formula  symmetry  case  theory  V/N [Å³/atom]  experiment
O₄TiW  Pc, no. 7  -  DFT (PBE)  10.3  -
Ge₂TaTi  Amm2, no. 38  -  DFT (PBE)  16.9  -
CoPdSi₄Ti₂  Pm, no. 6  -  DFT (PBEsol)  14.3  -
InB7N8  Cmm2  at 2 GPa  GFN1-xTB (tight binding)  9.6  -
platinum monosilicide  Pm3̄m, no. 221  -  PET-OMat-S (machine-learned potential)  14.5  PtSi (Pnma): volume = 14.95 Å³/atom (diffraction)
face-centered cubic platinum  -  -  DFT (PBE)  15.6  volume = 15.08 Å³/atom (diffraction)
In3AlNAs3  P3m1  -  PBE+D3  24.0  -
Al₈Ga₈Ir₇V₆  I4mm, no. 107  -  DFT (PBE)  15.3  -